| compound | space group | case | method | remark | cell volume per atom [Å3/atom] | experimental value |
|---|---|---|---|---|---|---|
| C4H8I4Sn | P-421c | at 1.5 GPa | CHGNet 0.3.0+D3(BJ) (machine-learned potential) | - | 16.5 | C4H8I4Sn (P-421c) at ambient pressure: volume = 19.25 Å³/atom (298 K, diffraction) |
| uranium diantimonide | P4/nmm, tetragonal | ε_[100] = +0.5%, uniaxial | SevenNet-0 (machine-learned potential) | - | 26.9 | unstrained USb2 (P4/nmm): volume = 26.59 Å³/atom (diffraction) |
| CrFe5Si2 | I4/mmm, tetragonal | - | PET-OMat-S (machine-learned potential) | - | 10.8 | - |
| Rh2CoIn | I4/mmm | - | r2SCAN meta-GGA | doubtful: the cell isn't fully relaxed | 14.7 | - |
| CaSnBi2O8 | Cmm2, orthorhombic | - | r2SCAN meta-GGA | - | 13.7 | - |
| Zr2WRu3Si3 | Amm2 | - | DFT (PBEsol) | - | 14.9 | - |
| NbW2Mo8 | C2/m, monoclinic | (001)-plane biaxial strain: +2.4% | DFT (PBEsol) | - | 15.9 | - |
| ordered In0.5Al0.5Te | R3m, rhombohedral | - | TPSS | - | 28.6 | - |
| ZnAs2F12 | P-1, triclinic | under 4.5 GPa | rev-vdW-DF2 | - | 11.1 | - |
| Na2UF8 | I4/mmm | +2.4% biaxial strain in the (001) plane | HSE06 hybrid DFT | - | 15.6 | - |
| MgCoNi3O8 | R-3m | - | DFT (PBEsol) | - | 10.0 | - |
| Sb3Se3O | P63/m | - | DFT-LDA | - | 25.7 | - |